Computed values

At the r²SCAN level, K2PbSe2O8 (R-3m, #166) (remark: without LO-TO splitting) shows a highest optical phonon frequency at Γ of 897 cm⁻¹. According to r²SCAN, Cs2H2FCl3 (Fmm2, #42) (remark: without LO-TO splitting) has a highest optical phonon frequency at Γ of 2832 cm⁻¹. At the HSE06 level, ZrTiNiSi3 (Amm2) (remark: without LO-TO splitting) shows a highest optical phonon frequency at Γ of 413 cm⁻¹. According to r²SCAN, Pb2C (I-4m2) (remark: without LO-TO splitting) has a highest optical phonon frequency at Γ of 527 cm⁻¹. At the r²SCAN level, Lu2BiPO8 (C2) (remark: without LO-TO splitting) shows a highest optical phonon frequency at Γ of 986 cm⁻¹. According to PBEsol, SiO2 (Ibam, #72) (-3.6% strain along [100], no Poisson relaxation) (remark: without LO-TO splitting) has a highest optical phonon frequency at Γ of 1201 cm⁻¹. In experiments on unstrained SiO2 (rutile (stishovite), P42/mnm), the highest zone-centre phonon is 967 cm⁻¹ (Raman scattering). According to r2SCAN+D3(BJ), IrAsS (P213) (on the lattice of IrSbS) (remark: without LO-TO splitting) has a highest optical phonon frequency at Γ of 334 cm⁻¹. At the r²SCAN level, In5AlN3P3 (P3m1, #156) ([0001], [1-100] shear strain component = +5.4%) (remark: without LO-TO splitting) shows a highest optical phonon frequency at Γ of 698 cm⁻¹. According to PET-MAD-S 1.6 (machine-learned potential), Mg2LaPtGa (I4mm) (remark: without LO-TO splitting) has a highest optical phonon frequency at Γ of 292 cm⁻¹. At the PBEsol level, 27R-SiC (R3m, #160) (remark: without LO-TO splitting) shows a highest optical phonon frequency at Γ of 940 cm⁻¹. When SiC (3-layer polytype, F-43m) is measured, the highest zone-centre phonon is 795 cm⁻¹ (Raman). According to PET-OMAD-S (machine-learned potential), CdZn2SeTe2 (P2) (-1.2% uniaxial strain along [010]) (remark: without LO-TO splitting) has a highest optical phonon frequency at Γ of 208 cm⁻¹. According to PET-OMat-S (machine-learned potential), Be5Se2Te3 (I-4m2, #119) (remark: without LO-TO splitting) has a highest optical phonon frequency at Γ of 560 cm⁻¹. According to r²SCAN, V2NbMo (P4/mmm) (on the lattice of V2NbFe) (remark: without LO-TO splitting) has a highest optical phonon frequency at Γ of 300 cm⁻¹. At the BEEF-vdW level, BaOs2O6 (barium osmium oxide) (P-31m, #162) (remark: without LO-TO splitting) shows a highest optical phonon frequency at Γ of 639 cm⁻¹. According to PBEsol, BeCdSeTe (Pmm2, #25) (+1% uniaxial deformation along [001]) (remark: without LO-TO splitting) has a highest optical phonon frequency at Γ of 468 cm⁻¹. According to r²SCAN, Li2H4O2BrI (Pmm2) (remark: without LO-TO splitting) has a highest optical phonon frequency at Γ of 3594 cm⁻¹. At the PBEsol level, Pt4Pd3Si (platinum palladium silicide) (I4/mmm, #139) ([110], [001] shear strain component = +1.12%) (remark: without LO-TO splitting) shows a highest optical phonon frequency at Γ of 255 cm⁻¹. At the r²SCAN level, MgSc2Pd3 intermetallic (P4/mmm, #123) (+3.6% uniaxial deformation along [110]) (remark: without LO-TO splitting) shows a highest optical phonon frequency at Γ of 285 cm⁻¹. According to SevenNet-0+D3(BJ) (machine-learned potential), HgIn4As4S (R3m, #160) (in the HgIn4P4S lattice) (remark: without LO-TO splitting) has a highest optical phonon frequency at Γ of 338 cm⁻¹. At the PET-OMat-S (machine-learned potential) level, V4GaSnC2 (vanadium gallium tin carbide) (P-6m2, #187) (in the V4GaGeC2 lattice) (remark: without LO-TO splitting) shows a highest optical phonon frequency at Γ of 705 cm⁻¹. At the MACE-MPA-0 (machine-learned potential) level, Y3GaO (yttrium gallium oxide) (Pm-3m, #221) (remark: without LO-TO splitting) shows a highest optical phonon frequency at Γ of 378 cm⁻¹. At the PBEsol level, Zn2GeO4 (I-42m) (remark: without LO-TO splitting) shows a highest optical phonon frequency at Γ of 728 cm⁻¹. When Zn2GeO4 (R-3) is measured, the highest zone-centre phonon is 802 cm⁻¹ (micro-Raman). At the PBEsol level, SrPdH6 (strontium palladium hydride) (R-3m, #166) (in the SrNiH6 lattice) (remark: without LO-TO splitting) shows a highest optical phonon frequency at Γ of 1984 cm⁻¹. At the r2SCAN+rVV10 level, NiSe6Br2 (P-1, #2) (remark: without LO-TO splitting) shows a highest optical phonon frequency at Γ of 317 cm⁻¹.